Crystal	Symmetry	Case	observed	Functional	Remark	Result
wurtzite GaAs	P63mc	-0.5% biaxial strain in the (11-20) plane	-	bond-order (force field)	-	energy difference ΔE with respect to the unstrained lattice 0.523 meV per atom; mean in-plane stress σ_∥ (positive = tensile) -0.732 GPa
Ca₂WSeO₈	I-4, no. 82	-	-	DFT-LDA	-	effective mass of electrons 1.24 m0
TiNbSnC	P-6m2, no. 187	-	-	PET-OMat-S (machine-learned potential)	without LO-TO splitting	highest phonon wavenumber at q = 0 (without LO–TO splitting) 618 1/cm
NbS₂	R-3m, no. 166	-	-	r²SCAN+rVV10	-	cell volume per atom 20.0 Å^3/atom
Sr₅Mg	P4/mmm, no. 123	-	-	DFT (PBEsol)	-	average DOS within approximately ±0.2 eV of the Fermi level 1.302 states/eV per atom; shear modulus (VRH average) 5.95 GPa; Young's modulus (Voigt–Reuss–Hill average) 15.65 GPa; elastic stiffness constant C11 24.45 GPa; elastic stiffness constant C12 3.99 GPa; elastic stiffness constant C13 13.62 GPa
IrPtSn₄	P4/mmm, no. 123	+1.6% equibiaxial strain in (001)	-	DFT (PBEsol)	-	lowest zone-center optical phonon frequency (negative if imaginary) 82.78 1/cm
CdPbGeO₄	Pmc2₁, no. 26	-	-	HSE06 hybrid DFT	-	cell volume per atom 13.9 Å^3/atom
Li₂YSbTe₂Se₂	P2/m, no. 10	-	-	DFT (PBEsol)	doubtful: the cell and its end members may not have kept one structure	E_mix (ref. Li₂YSbTe₄ and Li₂YSbSe₄, both P2/m) 45.44 meV per atom
SrCoGa	P4/nmm	-	-	HSE06 hybrid DFT	-	average DOS within approximately ±0.2 eV of the Fermi level 0.200 states/eV per atom
Hg3NBr3	Pm	-	-	AM05	-	lowest zone-center optical phonon frequency (negative if imaginary) 22.15 1/cm
HfZrCN	Pmm2	-	-	DFT-LDA	-	average DOS within approximately ±0.2 eV of the Fermi level 0.398 states/eV per atom
TiPtPd₂	Cmcm, no. 63	in the TiPtNi₂ lattice	-	DFT (PBEsol)	-	electron-phonon coupling constant λ 0.124; electron mean free path λ (300 K) 59.05 nm
Mn₃Fe	Pm-3m, no. 221	-	-	RPA@r²SCAN	-	formation energy per atom 0.10 eV atom⁻¹
MoNi	P4/mmm, no. 123	in the MoIr lattice	-	r²SCAN+SOC	-	maximum local spin moment 0.585 μB; largest magnitude of the atomic orbital moment μ_L 0.042 μB
TiAu₂	I4/mmm, no. 139	-2.4% equibiaxial strain in (100)	-	DFT (PBEsol)	-	lowest zone-center optical phonon frequency (negative if imaginary) 117.7 1/cm
alpha-AgAlO₂	-	+0.75% equibiaxial strain in (10-10)	unstrained AgAlO2 (3-layer polytype, R-3m): a = 2.89, c = 18.27 Å (powder)	r2SCAN meta-GGA	-	cell length a 2.877 angstrom; c-axis length 18.52 angstrom; mass density 6.227 g/cm^3; mean nearest-neighbour (NN) spacing 1.967 angstrom; d_min(Ag–first shell) 2.127 angstrom; maximum first-shell bond length around silver 2.127 angstrom
ScZn2	P6/mmm	-	-	DFT (PBEsol)	-	average DOS within approximately ±0.2 eV of the Fermi level 0.693 states/eV per atom; Fermi-surface average of v_F 4.748 10⁵ m/s; shear modulus (VRH average) 57.60 GPa; Young's modulus (Voigt–Reuss–Hill average) 141.7 GPa; elastic stiffness constant C11 194.8 GPa; elastic stiffness constant C12 48.77 GPa
Zr3SSe5	P3m1	+1% biaxial strain in the (0001) plane	-	PET-OMat-S+D3(BJ) (machine-learned potential)	-	lowest zone-center optical phonon frequency (negative if imaginary) 26.98 1/cm
Ag₂InBiCl₆	R3, no. 146	in the Na₂InBiCl₆ lattice	-	DD-RSH-CAM	-	calculated energy gap 4.57 eV
PtCu₃Ag₂	P-3m1, no. 164	-	-	MACE-MPA-0 (machine-learned potential)	-	formation energy per atom 0.03 eV atom⁻¹
YMgAl₄	F-43m, no. 216	-	-	r2SCAN meta-GGA	doubtful: two programs disagree under PBEsol	electron-phonon coupling constant λ 0.874
Ag₂AlAsS₄	P1, no. 1	-	-	HISS	doubtful: this method may have relaxed the cell to another structure than the given one	lowest zone-center optical phonon frequency (negative if imaginary) 32.96 1/cm
Cd3S2Se	Immm	-	-	CHGNet 0.3.0 (machine-learned potential)	without LO-TO splitting	highest phonon wavenumber at q = 0 (without LO–TO splitting) 184 1/cm
CdGaSbTe	R3m, no. 160	+2.25% equibiaxial strain in (0001)	-	DFT (PBEsol)	without LO-TO splitting	highest phonon wavenumber at q = 0 (without LO–TO splitting) 193 1/cm
BaZnOS	P6₃mc, no. 186	-	-	DFT (PBEsol)	without LO-TO splitting	highest phonon wavenumber at q = 0 (without LO–TO splitting) 591 1/cm
ZrTaTi₂Ge₂	P4mm, no. 99	-	-	LAK	-	average DOS within approximately ±0.2 eV of the Fermi level 0.669 states/eV per atom
TiPtNiZn	I-4m2, no. 119	under uniaxial strain of -1.5% in the [100] direction	-	SevenNet-0 (machine-learned potential)	without LO-TO splitting	highest phonon wavenumber at q = 0 (without LO–TO splitting) 184 1/cm
ScInS₂	R3m, no. 160	-3.6% equibiaxial strain in (0001)	-	DFT (PBEsol)	-	energy difference ΔE with respect to the unstrained lattice 20.86 meV per atom; mean in-plane stress σ_∥ (positive = tensile) -4.512 GPa
MgPbSn2Te4	P2/m	-	-	DFT (PBEsol)	-	shear modulus (VRH average) 25.51 GPa; Young's modulus (Voigt–Reuss–Hill average) 64.76 GPa; isotropic Poisson ratio (VRH) 0.269; polycrystalline longitudinal sound velocity 3.484 km s⁻¹; v_t (polycrystal) 1.958 km s⁻¹; Debye characteristic temperature from elastic data 207.5 K
ZnAl₂O₄ spinel	-	under uniaxial strain of -1.5% in the [111] direction	unstrained ZnAl2O4 (Fd-3m): volume = 9.46 Å³/atom (diffraction)	optB86b-vdW	-	cell volume per atom 9.5 Å^3/atom
V₄SnTe₈	F-43m, no. 216	-	-	DFT (PBEsol)	-	elastic stiffness constant C44 30.36 GPa; maximum local spin moment 1.063 μB; isotropic Poisson ratio (VRH) 0.279; polycrystalline longitudinal sound velocity 3.690 km s⁻¹; v_t (polycrystal) 2.042 km s⁻¹; Debye characteristic temperature from elastic data 230.6 K
HfAgCu	P4/nmm, no. 129	-	-	TPSS	-	formation energy per atom -0.05 eV atom⁻¹